Calculated properties

| Crystal | Symmetry | System | Functional | Remark | Result | experimental value |
|---|---|---|---|---|---|---|
| Zr2MoN3 | P-62m | - | r2SCAN | - | ΔE_f -1.42 eV atom⁻¹ | - |
| cubic VFeRuSi | F-43m | - | r2SCAN | - | volume 12.2 Å³ per atom | - |
| monoclinic CeVO4 | C2/m | transition: Curie | HSE06 fit to orders | - | Curie–Weiss temperature Θ_CW from a spin-model fit to HSE06 energies of magnetic orders 10 K | - |
| Mg3Pt3Te4 | Cmmm | no spin | r2SCAN | - | volume 26.0 Å³ per atom | - |
| ZrMn3Sb8 | R-3 | - | r2SCAN | - | density ρ 6.59 g/cc; formation energy with respect to competing phases 188 meV/atom; atomisation energy per atom 3.07 eV atom⁻¹; DOS at the Fermi level 0.30 per eV per atom | - |
| orthorhombic Cs2MgGe4 | Pccn | - | HSE06 | - | theoretical energy gap 1.53 eV | - |
| tetragonal Fe2CoGe | P4/mmm | - | r2SCAN | - | volume 12.2 Å³ per atom | - |
| rhombohedral Co3Rh5 | R-3m | - | r2SCAN | - | magnetic moment per atom 0.37 μ_B/atom | - |
| monoclinic Na2AgNiF6 | P2_1/c | - | r2SCAN | - | volume 12.6 Å³ per atom | - |
| monoclinic BaMnTaN3 | P2_1 | - | r2SCAN | - | maximum local magnetic moment 3.71 Bohr magnetons; saturation magnetization 0.00 T; energy of the lowest non-ferromagnetic order relative to the ferromagnetic state -94 meV per magnetic atom | - |
| B2SO6 | Ibam | - | HSE06 | - | theoretical minimum direct band gap 8.87 eV; density ρ 2.84 g/cc; formation energy with respect to competing phases 42 meV/atom | - |
| cubic CuIn3O6 | Ia-3 | - | r2SCAN | - | density ρ 6.82 g/cc; formation energy with respect to competing phases 71 meV/atom; atomisation energy per atom 4.29 eV atom⁻¹ | - |
| NaBa4YIr2O12 | R-3m | (0001) surface | r2SCAN | may be polar | specific surface energy 0.94 J m-2 | - |
| cubic FeV2O4 | Fd-3m | - | HSE06+D3 | - | volume 10.5 Å³ per atom | volume = 10.79 Å³/atom (diffraction) |
| tetragonal VCo4(121) slab | I4/m | - | r2SCAN | - | specific surface energy 2.43 J m-2 | - |
| Nb3CrFe2C | Fd-3m | double counting: fixed, bands: pbesol, kelvin: 600 | PBEsol+DMFT at 600 K with a fixed double counting | - | magnetic-ion share of the DMFT DOS at the gap edge where that share is smaller (0 if gapless or if a wide band sets the gap) 0.00 % | - |
| monoclinic MnS2 | P2_1/m | - | vdW-DF3-opt2 | - | ΔE_f -0.66 eV atom⁻¹ | MnS2 (hauserite, Pa-3): formation enthalpy = -223.8 kJ/mol (298.15 K) |
| orthorhombic Cu2V2O7 | Fdd2 | - | r2SCAN | - | modulus of rigidity (G) 30 GPa; Young's modulus (Y) 81 GPa | - |
| hexagonal Y2BiCl | P6_3/mmc | - | r2SCAN | - | modulus of rigidity (G) 24 GPa; Young's modulus (Y) 63 GPa | - |
| monoclinic Be4SiN4(130) slab | Cm | - | r2SCAN | may be polar | specific surface energy 2.57 J m-2 | - |
| CaSbAs2 | P-1 | (001) surface | r2SCAN+rVV10 | - | ionisation energy 3.64 eV | - |
| rhombohedral GaSi | R-3m | - | r2SCAN | - | volume 21.6 Å³ per atom | - |
| tetragonal Fe2As | P4/nmm | - | r2SCAN+rVV10 | - | maximum local magnetic moment 2.91 Bohr magnetons; saturation magnetization 0.00 T; absolute value of the spin polarization at E_F 0.00 %; energy of the lowest non-ferromagnetic order relative to the ferromagnetic state -5.7 meV per magnetic atom | ordered moment = 1.28 μB (Cu2Sb type, for Fe, site M(I)) |
| monoclinic InMoO4(O2) | C2/c | - | r2SCAN+rVV10 | - | theoretical energy gap 1.17 eV | - |